At the HSE06 level, rhombohedral Ba2EuBiO6 [R-3, rhombohedral] shows a computed band-gap energy of 3.2 eV.
At the HSE06 level, tetragonal LiBeP [P4/nmm, tetragonal] shows a computed band-gap energy of 1.8 eV.
According to HSE06, monoclinic ordered PbHf0.5Ti0.5O3 [Cm, monoclinic] has a computed band-gap energy of 3.9 eV.
According to HSE06, monoclinic AgPS3 [C2/m, monoclinic] has a computed band-gap energy of 2.4 eV.
According to HSE06, gamma-Ag2WO4 has a computed band-gap energy of 3.4 eV. Measurements on Ag2WO4 (Fd-3m) find a band gap of 3.21 eV (powder, diffuse reflectance).
According to PBE, cubic Re3As [Pm-3n, cubic] (treated as non-magnetic) has a computed band-gap energy of 0.0 eV.
According to HSE06, tetragonal CuB5Se4 [I-4, tetragonal] has a computed band-gap energy of 2.0 eV.
At the r²SCAN level, rhombohedral Ba2Sr(PO4)2 [R-3m, rhombohedral] shows a computed band-gap energy of 6.1 eV.
According to HSE06, Li2MgZrO4 [P2/c] has a computed band-gap energy of 6.2 eV.
At the HSE06 level, monoclinic KCr3O8 [C2/m, monoclinic] shows a computed band-gap energy of 3.0 eV.
According to DD-r2SCANH with spin-orbit coupling, orthorhombic LaP3O9 [C222_1, orthorhombic] has a computed band-gap energy of 9.8 eV.
According to HSE06, nevskite (BiSe) has a computed band-gap energy of 0.0 eV.
At the evGW0 level, triclinic CaGe2O5 shows a computed band-gap energy of 5.8 eV.
At the r2SCAN+rVV10 level, trigonal FeOF [P31m, trigonal] shows a computed band-gap energy of 1.3 eV.
At the HSE06 level, monoclinic Cs2Cd5S6 [Pm, monoclinic] shows a computed band-gap energy of 1.8 eV.
According to HSEsol, RbAg4Br5 [F-43m] has a computed band-gap energy of 2.2 eV.
At the HSE06 level, monoclinic SmCuS2 [P2_1/c, monoclinic] (remark: 4f levels left out) shows a computed band-gap energy of 2.1 eV.
At the r²SCAN level, monoclinic AcNpO4 [P2_1/c, monoclinic] shows a computed band-gap energy of 1.2 eV.
At the HSE06 level, KAgPtO2 [Cmcm] shows a computed band-gap energy of 2.3 eV.
At the DD-r2SCANH with spin-orbit coupling level, tetragonal Fr2PaOF5 [I4mm, tetragonal] shows a computed band-gap energy of 8.8 eV.
According to HSE06, hexagonal La2ScCl9 [P6_3, hexagonal] has a computed band-gap energy of 5.2 eV.
At the HSE06 level, PtI3Cl [I-4] shows a computed band-gap energy of 0.8 eV.
According to r²SCAN, hexagonal LiCa2Os3 [P6_3/mmc, hexagonal] has a computed band-gap energy of 0.0 eV.
At the r²SCAN level, orthorhombic Ni6Fe3Si3O16 [Pmm2, orthorhombic] shows a computed band-gap energy of 0.6 eV.